Crystal & Space group & System & Theory & Remark & Result & observed \\
\hline
ordered CdS0.5Se0.5 & P63mc & - & r2SCAN & - & atomic volume 27 Å³ per atom & - \\
zinc-blende BP & F-43m & -3.6% biaxial strain in the (111) plane & HSE06 & - & computed energy gap 1.7 eV & unstrained BP (F-43m): band gap 2.0 eV (300 K) \\
RbKF2 & Fm-3m & - & PBEsol & - & atomic volume 18 Å³ per atom & - \\
Cd5ZnTe6 & R3 & - & r2SCAN & - & computed energy gap 1.3 eV & - \\
TlBiTe2 & R3m & - & PET-MAD-S 1.6 (machine-learned potential) & - & E_f -0.4 eV/atom & - \\
NaCl-type MgSe & - & at 3 GPa & PBEsol & without LO-TO splitting & maximum zone-center phonon frequency (no LO-TO splitting) 214 1/cm & - \\
TiHfSi & I4/mmm & - & PET-OMat-S (machine-learned potential) & - & Hill-averaged shear modulus GH 70.37 GPa; Young's modulus (Voigt–Reuss–Hill average) 179.6 GPa; energy relative to the P-62m phase 3.89 meV/atom; Hill-averaged Poisson ratio 0.276 & - \\
ZrAg3KSe4 & P-43m & - & r²SCAN+D3(BJ)-ATM & - & E_f -0.8 eV/atom & - \\
Cd3Pb2STe4 & R3m & - & HSE06 & - & volumetric mass density 5.685 g/cc; mean NN distance 2.818 angstrom; cell parameter a 4.677 angstrom; c 59.85 angstrom; mean distance d_avg of the 4 nearest atoms from the Pb site 3.038 angstrom & - \\
Au5Ge & P-1 & - & rMS-RPBEl & - & density of states N(E) averaged over approximately EF ± 0.4 eV 0.333 states/eV per atom & - \\
BiScLi2Te4 & P2/m & - & PET-MAD-S 1.6 (machine-learned potential) & - & Hill-averaged shear modulus GH 18.98 GPa; Young's modulus (Voigt–Reuss–Hill average) 47.49 GPa; Hill-averaged Poisson ratio 0.251; longitudinal acoustic velocity (polycrystalline average) 3.149 km/s; transverse acoustic velocity vT in polycrystalline form 1.816 km/s; Debye characteristic temperature from elastic data 197.6 K & - \\
Pd3In & Pm-3m & +1.6% uniaxial strain along [110], other dimensions held & HSEsol & - & computed energy gap 0.0 eV & - \\
TiW5N6 & P3m1 & - & PBEsol & - & E_f -0.4 eV/atom & - \\
PbCdCu2S2Se2 & Fmm2 & - & PET-OMat-S (machine-learned potential) & - & atomic volume 24 Å³ per atom & - \\
Hf3STe3Se2 & P1 & - & HSE06+D3(BJ) & doubtful & computed energy gap 0.6 eV & - \\
SiC & Imm2 & under biaxial strain of +1.5% in the (001) plane & LDA & - & computed energy gap 0.2 eV & unstrained SiC (hexagonal, P63mc): band gap 3.0 eV (293 K) \\
NiAgY & Imma & - & MACE-MPA-0 (machine-learned potential) & - & incompressibility 85 GPa & - \\
Sn4Ni3 & C2/m & applied [010]–[100] shear of +1.2% & r2SCAN & - & density of states N(E) averaged over approximately EF ± 0.2 eV 0.397 states/eV per atom; energy difference ΔE with respect to the unstrained lattice 0.433 meV/atom; shear stress component 0.634 GPa & - \\
CuEuSF & P4/nmm & - & PBEsol & - & E_f -2.1 eV/atom & - \\
AlGaB2P4 & Pm & -2.4% biaxial strain in (100), no Poisson relaxation & HSE06 & - & computed smallest valence-to-conduction band gap at the same k-point 1.014 eV; energy difference ΔE with respect to the unstrained lattice 18.38 meV/atom; direction-averaged in-plane stress σip (positive for tension) -8.143 GPa & - \\
Ti2WVSi4 & Pmm2 & - & MS-PBEl & - & density of states N(E) averaged over approximately EF ± 0.2 eV 0.534 states/eV per atom & - \\
As5P3 & P1 & - & LDA & doubtful: it relaxed to a cell whose proportions differ from the given one's by over 8% & E_f 0.1 eV/atom & - \\
Ti4CN3 & R-3m & - & PBEsol & - & E_f -1.7 eV/atom & - \\
Sn2Ti2Te3SSe4 & P1 & applied [010]–[001] shear of +2.4% & SevenNet-l3i5 (machine-learned potential) & - & energy difference ΔE with respect to the unstrained lattice 0.395 meV/atom; shear stress component 0.145 GPa & - \\